Calculated properties

| Formula | Space group | Case | Theory | Remark | Result | lab value |
|---|---|---|---|---|---|---|
| NaO$_6$PbScTi | R3 | - | PBEsol+DMFT | - | largest lasting moment of a d shell in the paramagnet 0.000 μB; largest instantaneous moment of a d shell 1.172 μB | - |
| lutetium orthoniobate (LuNbO$_4$) | C2/c | at the lattice parameters of BiNbO$_4$ | HSE06 | - | calculated smallest direct gap 5.145 eV | - |
| BaCaLa$_2$O$_5$ | Immm | - | OFR2 | - | volume 16.9 Å³ per atom | - |
| Cd2Y6Ga3Si | I4mm | - | r2SCAN | - | volume 23.6 Å³ per atom | - |
| Ba$_2$BiKO$_5$ | Immm | (010) plane strained biaxially by -3%, remaining dimensions unchanged | MN12-SX | - | calculated band gap 3.40 eV | - |
| CoMoN$_2$ | P6$_3$mc | - | LDA | - | net magnetic moment 0.18 μB per atom | - |
| Co5Ir | C2/m | - | PBEsol | - | lowest optical phonon at the zone centre (negative if imaginary) 113.6 cm⁻¹ | - |
| InPS3 | C2/m | - | HSE06+D3(BJ) | - | mean electron effective mass 0.46 electron masses | - |
| NaNbO3 | P4mm | - | PBEsol | - | volume 12.3 Å³ per atom | NaNbO3 (Pbcm): volume = 11.89 Å³/atom (diffraction) |
| AlBaGa$_3$ | I4mm | - | LDA | - | volume 21.4 Å³ per atom | - |
| B19 TiPd | Pmma | +2.4% biaxial strain in the (100) plane | PBEsol | without LO-TO splitting | highest zone-center phonon frequency 242 cm⁻¹ | - |
| Ag$_3$GaLa | I4mm | - | PBEsol | - | volume 20.9 Å³ per atom | - |
| SrCaAl2Si2O8F2 | C2 | -0.75% biaxial strain in the (010) plane | PET-OMAD-S (machine-learned potential) | - | energy relative to the unstrained cell 1.006 meV/atom; mean in-plane stress, positive in tension -1.959 GPa | - |
| HgPbS$_2$ | Amm2 | - | r2SCAN+rVV10 | - | density 8.059 g/cm³; mean distance to the nearest neighbour 2.680 Å; lattice constant a 3.845 Å; lattice constant b 3.764 Å; lattice constant c 13.44 Å; mean distance from the Hg site to its first shell of neighbours 2.526 Å | - |
| HgSnAs2 | I-42d | - | PET-OMat-S (machine-learned potential) | - | shear modulus (Hill average) 18.90 GPa; Young's modulus (Hill average) 49.83 GPa; elastic constant C11 60.35 GPa; elastic constant C12 37.86 GPa; elastic constant C13 38.37 GPa; elastic constant C33 61.50 GPa | - |
| In2AsSb | C2/m | - | LDA | - | density of states within about 0.4 eV of the Fermi level 0.497 states/eV per atom | - |
| AlMn$_5$ | P4/mmm | - | PBEsol | without LO-TO splitting | highest zone-center phonon frequency 369 cm⁻¹ | - |
| Ba$_3$O$_2$S$_7$Sc$_2$Zr | C2/m | - | r2SCAN | - | volume 22.5 Å³ per atom | - |
| ordered Ba$_{0.5}$Sr$_{0.5}$Te | R-3m | - | r2SCAN+D3(BJ)-ATM | - | volume 40.1 Å³ per atom | - |
| Re3N | P-6m2 | - | HSE06 | - | volume 12.0 Å³ per atom | - |
| ordered Hf$_{0.5}$Zr$_{0.5}$O$_2$ | Pc | (001) plane strained biaxially by +1%, remaining dimensions unchanged | r2SCAN | - | lowest optical phonon at the zone centre (negative if imaginary) 119.9 cm⁻¹; mean electronic relative permittivity 4.868; long-wavelength refractive index (mean over directions) 2.206 | - |
| In4GaAl3Sb8 | I-4m2 | - | PBEsol | without LO-TO splitting | highest zone-center phonon frequency 304 cm⁻¹ | - |
| Ge$_5$La | Immm | - | r2SCAN | - | lattice constant a 3.982 Å; lattice constant b 6.332 Å; lattice constant c 10.08 Å; density 6.562 g/cm³; mean distance to the nearest neighbour 2.687 Å; mean distance from Ge to its 3 nearest neighbours 2.644 Å | a = 4.029, b = 6.307, c = 9.978 Å (single crystal, single-crystal X-ray diffraction, on the paper's own axes) |
| Cd$_5$LiPd$_2$ | Cmmm | - | AM05 | - | density of states within about 0.2 eV of the Fermi level 0.336 states/eV per atom | - |
| Ge$_2$O$_7$ScY | C2 | -2.4% (001) biaxial strain | r2SCAN | - | volume 12.8 Å³ per atom | - |
| Ag$_2$LaSi$_2$ | P4/mmm | - | PBEsol | - | resistivity at 300 K 13.1 μΩ cm | - |
| Bi$_2$PY$_3$ | P-3m1 | - | r2SCAN | - | density of states within about 0.2 eV of the Fermi level 0.164 states/eV per atom | - |
| CdBeSe2 | I-42d | - | PBEsol | - | long-wavelength refractive index (mean over directions) 2.641 | - |
| ordered ZnS$_{0.625}$Te$_{0.375}$ | P3m1 | - | PET-MAD-S 1.6 (machine-learned potential) | - | bulk modulus 62 GPa | - |
| CsNaO | P4/nmm | - | GW (G₀W₀@HSE06) | - | calculated smallest direct gap 3.110 eV | - |
| magnesium telluride (MgTe) | R3m | -1% (0001) biaxial strain | r2SCAN0 | doubtful: the k-mesh, or the interpolation on it, may be too coarse | calculated smallest direct gap 4.375 eV | unstrained MgTe (F-43m): band gap = 3.5 eV (quoted in the Experimental column of Table 1) |
| AlCdN$_3$Si | P2$_1$ | - | LDA | - | calculated band gap 2.13 eV | - |